Comparing methods with experiment: melting point

rock-salt NaBr (Fm-3m): calculated: DFT (r2SCAN) 974.6 K | experiment: 1028 K; 750 °C, or 1023 K; 1020 K (CRC Handbook value)
chalcopyrite CdSnP2 (I-42d): calculated: DFT (r2SCAN) 965.7 K | experiment: 840 K (chalcopyrite); 570 °C, or 843 K (incongruent, to solid CdP2 plus melt); 565 °C, or 838 K (incongruent (peritectic))
Zr2Ni (I4/mcm): calculated: DFT (PBEsol) 1302 K | experiment: 1393 K; 1440 K (CuAl2 type (C16)); 1383 K (solidus and liquidus determinations); 1200 °C, or 1473 K
Zr2Si (I4/mcm): calculated: PET-MAD corrected by r2SCAN, by thermodynamic integration, by a potential corrected by DFT 2393 K | experiment: 1925 °C, or 2198 K
Rh3Pb2Se2 (R-3m): calculated: DFT (PBEsol) 1055 K; DFT (r2SCAN) 1119 K | experiment: 1121 K (powder, DTA peak in sealed silica ampoule)
B1 YBi: calculated: DFT (PBEsol) 1937 K | experiment: 2293 K
hexagonal LaCl3: calculated: DFT (r2SCAN) 882.4 K | experiment: 1131 K (drop calorimetry)
K2Te (Fm-3m): calculated: DFT (r2SCAN) 885.7 K; DFT (PBEsol) 871.6 K | experiment: 1193 K (differential thermal analysis)
FeSi-type RuGe: calculated: DFT (r2SCAN) 1506 K; DFT (PBEsol) 1642 K | experiment: 1778 K (differential thermal analysis); 1783 K (differential thermal analysis); 1500 °C, or 1773 K (approximate)
beta-NiAl: calculated: PET-OMat, by thermodynamic integration, by a universal potential 1874 K; DFT (r2SCAN) 2062 K | experiment: 1682 °C, or 1955 K (B2, DTA); 1911 K
ε-Ag3Sn (Pmmn): calculated: PET-MAD, by thermodynamic integration, by a universal potential 643 K | experiment: 480 °C, or 753 K (ε, incongruent)
rock-salt CsCl (Fm-3m): calculated: DFT (r2SCAN) 791.1 K | experiment: 915 K (NaCl type)
Ba2Mg17 (R-3m): calculated: PET-MAD, by thermodynamic integration, by a universal potential 1030 K; PET-MAD corrected by r2SCAN, by thermodynamic integration 1021 K | experiment: 707 °C, or 980 K
palladosilicide (Pd2Si): calculated: PET-MAD, by thermodynamic integration, by a universal potential 1492 K | experiment: 1400 °C, or 1673 K (approximate); 1394 °C, or 1667 K
Os (P63/mmc): calculated: DFT (r2SCAN) 3084 K; DFT (PBEsol) 3286 K | experiment: 3306 K (CRC Handbook value); 3040 °C, or 3313 K; 3045 °C, or 3318 K (approximate); 3300 K (hexagonal)
CrSi2-type NbGe2: calculated: PET-MAD, by thermodynamic integration, by a universal potential 1752 K | experiment: 1680 °C, or 1953 K (congruent, thermal analysis); 1670 °C, or 1943 K (congruent)